Simulation summary

Ba₄PtPdBr₂ in No. 10, neutral Pd-on-Br antisite defect (site 2 of 2), 32 atoms per supercell / PBEsol / DOS within ~0.4 eV of EF 0.485 states/eV per atom
β-BeO / HSE06 / cell length a 4.597 angstrom / c-axis lattice parameter 2.678 angstrom [measured: a = 4.75, c = 2.74 Å (β)]
SrYCuS₃(010) surface in No. 11, thickness t = 3.9 Å / HSE06 / surface formation energy 0.6 J/m^2
GeCu₂O₄ in No. 15, F substituting for O, substituted fraction x = 1/16 / PBEsol (remark: doubtful: it relaxed to a cell whose proportions differ from the given one's by over 8%) / cell spin magnetic moment 0.052 μB / largest local spin magnetic moment μ_spin 0.549 μB
MgMnSn in No. 129, As substituting for Sn, substituted fraction x = 1/8 / HSE06 / DOS within ~0.4 eV of EF 0.279 states/eV per atom / spin polarization near the Fermi level -20.41 % / cell spin magnetic moment 33.34 μB / largest local spin magnetic moment μ_spin 4.363 μB
TaNb₂Se₃ in No. 155 / WC / cell volume per atom 18 Å³ per atom
Zr₂TiPdNi₃As₄ in No. 1 / r2SCAN / cell length a 3.795 angstrom / cell length b 6.405 angstrom / c-axis lattice parameter 7.300 angstrom
TiNb₂Mo₂Co in No. 139 / PBEsol / cell volume per atom 15 Å³ per atom
Hf₂CrB₆(101̄0) surface in No. 191, thickness t = 18.4 Å / PBEsol+DMFT / maximum PM-phase persistent d-shell moment 1.342 μB / highest instantaneous on-site magnetic moment of the d electrons 2.305 μB
La₂PAs(112̄0) surface in No. 166, thickness t = 4.3 Å / r2SCAN+rVV10 (remark: doubtful: it includes the strain energy of another functional's geometry) / surface formation energy 1.1 J/m^2
LuNiAl₂ in No. 63 / MACE-MPA-0 (machine-learned potential) / cell volume per atom 17 Å³ per atom
Cs₂Cu₂SSe(010) surface in No. 38, thickness t = 10.7 Å / HSE06 / calculated direct gap Eg,dir 1.935 eV
Sb2SeTe2 in C2/m, sheet, 2 layers / SCAN+rVV10 / electron affinity χ 4.6 eV
Sn₂TiO₄ in No. 135, Pd substituting for Sn, substituted fraction x = 1/8 / PBEsol / energy of substitution 2.4 eV
Sr₂Ag₂Ga(100) surface in No. 15, thickness t = 5.0 Å / PBEsol / surface formation energy 0.6 J/m^2
Pd₆NiAu₂Sn₆ in No. 156 / PBEsol / DOS within ~0.4 eV of EF 0.399 states/eV per atom
AgNCO in No. 63, Fe substituting for Ag, substituted fraction x = 1/8 / revTPSS (remark: doubtful: it includes the strain energy of another functional's geometry) / energy of substitution 0.6 eV
Ni3Sn in I4/mmm, (100) surface, 3.8 Å film / r2SCAN / average nearest-neighbor distance 2.412 angstrom / slab thickness d between the centres of the outermost atoms 2.964 angstrom / minimum distance between any two atoms 2.363 angstrom
Ti₄NbRu₅ in No. 123 / HSE06 / DOS within ~0.2 eV of EF 0.263 states/eV per atom
Ba₄Sr₄Ca₅(101) surface in No. 87, thickness t = 5.5 Å / r2SCAN / calculated energy band gap 0.0 eV
Li2CuAs in P-3m1, neutral Cu vacancy, 32-atom cell / PBEsol / average outward movement of the atoms coordinating the defect site -0.023 angstrom / max. displacement of host atoms 0.108 angstrom
HfZrNbS₆, 2D form / r2SCAN / DOS within ~0.4 eV of EF 0.474 states/eV per atom
Nb₂O₅ in No. 59 / r2SCAN+rVV10 / cell volume per atom 14 Å³ per atom [measured: Nb2O5 (C2/c): volume = 11.91 Å³/atom (diffraction)]
SrCd₆Zn₂Ag₂ in No. 38 / MS-B86bl / cell volume per atom 22 Å³ per atom
CsKCa₂Sb₂ in No. 99 / AK13 (remark: doubtful) / mh* (harmonic average over directions) 1.992 m_0
Cu₄Co₂SiGeO₁₀ in No. 8 / AM05+U / magnetization M 0.6 μ_B/atom
TaNbRu₄Rh₂ in No. 25 / LDA / DOS within ~0.4 eV of EF 0.957 states/eV per atom
PdNi4Cu4 in I4/mmm, (001) surface, 7.1 Å film / PBEsol (remark: doubtful) / spin polarization near the Fermi level -61.59 %
TaFe₄Al₃ in No. 123 / BEEF-vdW / DOS within ~0.4 eV of EF 0.757 states/eV per atom / spin polarization near the Fermi level -45.90 % / largest local spin magnetic moment μ_spin 0.984 μB
Ba₃In₂AsP₃ in No. 8 / r2SCAN / formation energy per atom -1.0 eV per atom
AuSn, (110)-oriented slab, thickness: approx. 15 Å / LDA / DOS within ~0.2 eV of EF 0.421 states/eV per atom
Zr₃Nb₂CN₄ in No. 8, W substituting for Nb (next to 3 C and 3 N), substituted fraction x = 1/6 / r2SCAN+SOC / DOS within ~0.4 eV of EF 0.318 states/eV per atom